{"compound": "hexagonal GaP", "method": "r2SCAN+rVV10", "highest principal lattice thermal conductivity (LTC) at 300 K from an r2SCAN phonon BTE calculation [W/(m K)]": 115.27}
{"compound": "cubic Pt₆AuSb", "space_group": "#225", "method": "rev-vdW-DF2", "density [g/cm³]": 18.94, "energy above the convex hull of competing phases [meV atom⁻¹]": 35, "total density of states (TDOS) at EF [per eV per atom]": 0.87}
{"compound": "trigonal Ti₃C₂N", "space_group": "#164", "method": "G0W0 from r2SCAN", "G0W0 quasiparticle lifetime of electrons 2 eV above the Fermi level [fs]": 8.8, "electron λ_inel (2 eV, G₀W₀) [nm]": 2.7, "electron λ_inel (5 eV, G₀W₀) [nm]": 0.8, "inelastic lifetime τ of 2 eV holes in the G0W0 approximation [fs]": 16.2, "hole IMFP at 2 eV (G0W0) [nm]": 9.1}
{"compound": "trigonal CaY₂Te₃", "space_group": "#164", "method": "r2SCAN+rVV10", "G [GPa]": 25, "modulus of elasticity in tension [GPa]": 65}
{"compound": "hexagonal TiS", "space_group": "#187", "method": "r2SCAN, with independent particles", "k_film(365 nm)": 1.95, "365 nm refractive index (RI) of the film": 2.30}
{"compound": "cubic Ca₄Os₆O₁₉", "space_group": "#197", "method": "DFT (r2SCAN)", "density [g/cm³]": 7.17, "energy above the convex hull of competing phases [meV atom⁻¹]": 15, "E_coh per atom [eV atom⁻¹]": 5.61}
{"compound": "stannite-type Cu₂CdGeTe₄", "system": "(001) face", "method": "r2SCAN+rVV10", "remark": "may be polar", "surface energy γ [J/m^2]": 0.9}
{"compound": "hexagonal La₁₀Si₈O₃", "space_group": "#191", "lab value": "volume = 23.25 Å³/atom (298 K, diffraction)", "method": "DFT (r2SCAN)", "V/N [Å³/atom]": 23}
{"compound": "trigonal ScCrTeO₆", "space_group": "#163", "method": "Boltzmann equation in the hybrid HSE06", "remark": "without scattering by spins", "κph anisotropy ratio (max/min, 300 K, HSE06-BTE)": 1.44, "LTC in the most thermally resistive direction at 300 K from the phonon Boltzmann equation at the HSE06 level [W/(m K)]": 10.55, "κl,avg (HSE06, T = 300 K) [W/(m K)]": 13.66}
{"compound": "monoclinic Li₂TiV₂O₆", "space_group": "#12", "method": "r2SCAN+U", "G [GPa]": 63, "modulus of elasticity in tension [GPa]": 157}
{"compound": "trigonal HgSb₂", "space_group": "#164", "method": "r2SCAN+rVV10", "hyperbolic bandwidth [eV]": 0.00, "C* value in CIELAB colour space": 2, "CIE L*": 90, "redness (a*)": 0.00, "CIELAB b*": 2, "minimum plasma frequency over polarization directions [eV]": 5.57}
{"compound": "tetragonal Li₄Zn₃Ga", "space_group": "#115", "method": "DFT (r2SCAN)", "r2SCAN resistivity of a square wire of width 8 nm at 300 K, including any spin-orbit correction [micro-ohm cm]": 18.9, "τ_Drude (300 K, r2SCAN, SOC-corrected where applicable) [fs]": 11.6, "phonon contribution to the resistivity at 77 K from Ziman's formula with the r2SCAN functional and any spin-orbit coupling (SOC) correction [micro-ohm cm]": 1.26, "plasma frequency ωp (r²SCAN, with any spin-orbit correction) [eV]": 6.97, "temperature coefficient of the phonon-limited resistivity at 300 K (r2SCAN, with any spin-orbit correction) [% per K]": 0.380, "ρ_max/ρ_min over directions (r2SCAN, SOC-corrected where applicable)": 1.29}